- niobium tungsten molybdenum sulfide (NbW2MoS8) (Imm2, No. 44), neutral Va_{S} (site 3 of 4), 24-atom host supercell, chemical potentials taken from the elemental phases: HSE06+D3(BJ) (remark: doubtful: it includes the strain energy of another functional's geometry) formation energy 4.3 eV
- Ti4TaN4 (I4/m), (100) surface, 6.6 Å film: HSE06 (remark: doubtful: it includes the strain energy of another functional's geometry) surface formation energy 2.4 J/m2
- Pd12Zn3Bi (P4/mmm), Al substituting for Zn (site 2 of 2), 1 in 6: r2SCAN unit cell dimension a 3.986 Å, unit cell dimension c 15.31 Å, avg. dopant–NN distance (12 neighbors) 2.745 Å, ΔV/V (per-atom volumes) -0.012 %
- NbWS3Se (P3m1, No. 156), Bi_{S} (site 2 of 6), 1 out of 24: r2SCAN+D3(BJ) unit cell dimension a 3.290 Å, unit cell dimension c 25.26 Å, avg. dopant–NN distance (3 neighbors) 2.856 Å, ΔV/V (per-atom volumes) 2.328 %
- CsLiI2 (Immm): PET-OMat-S (machine-learned potential) lowest zone-center optical phonon frequency (negative if imaginary) 17.37 cm⁻¹
- Sc-Zr-Co compound Sc3Zr2Co2 (C2/m, No. 12), (001) surface plane, slab thickness = 14.9 Å: r2SCAN average nearest-neighbor distance 2.516 Å, film thickness t from the outermost nuclear positions 13.83 Å, closest atom–atom distance 2.419 Å
- lithium thallium bromide (Li3Tl2Br5) (C2/m, No. 12), neutral Va_{Br} (site 3 of 3), supercell size: 30 atoms: r2SCAN avg. 1NN radial relaxation around the defect (+ outward, − inward) 0.553 Å, largest displacement magnitude among host-lattice atoms 1.089 Å
- Mn-Fe-Co compound MnFe2Co3 (P4/mmm, No. 123), (101) surface plane, slab thickness = 10.7 Å: PBEsol (remark: doubtful) spin polarisation near the Fermi level -17.74 %
- magnesium rhodium silicide (MgRh2Si) (Cmcm, No. 63): PBEsol electronic density of states near the Fermi level (within about 0.4 eV) 0.531 states/eV per atom
- wurtzite CdTe (P6_3mc, No. 186), neutral Va_{Te}, supercell size: 36 atoms, chemical potential limit: Te-rich: PET-OMat-S+D3(BJ) (machine-learned potential) formation energy 2.4 eV
- cesium copper sulfide (CsCuS) (Cmcm, No. 63), Cl_{S}, 1 out of 12: SOGGA (remark: doubtful: it includes the strain energy of another functional's geometry) energy of substitution 1.3 eV
- Ag-Ni-Pd-Sn compound AgNiPd3Sn (R3m, No. 160): GAM electronic density of states near the Fermi level (within about 0.4 eV) 0.917 states/eV per atom
- MnSeO4 (Cmcm, No. 63): r2SCAN mean atomic volume 13 Å³/atom [experiment: MnSeO4 (Pnma): volume 13.39 Å³/atom (diffraction)]
- Ba-Au-Ga compound BaAuGa (P2_13, No. 198), (001) surface plane, slab thickness = 6.9 Å: r2SCAN+SOC work function φ 2.8 eV
- barium palladium telluride (BaPdTe) (I4_1md, No. 109), (110) surface plane, slab thickness = 11.4 Å: HSE06 (remark: doubtful: it includes the strain energy of another functional's geometry) surface formation energy 0.5 J/m2
- A15 Mo3Si, Cr_{Si}, 1 out of 8: r2SCAN unit cell dimension a 4.893 Å, avg. dopant–NN distance (12 neighbors) 2.752 Å, ΔV/V (per-atom volumes) 0.525 %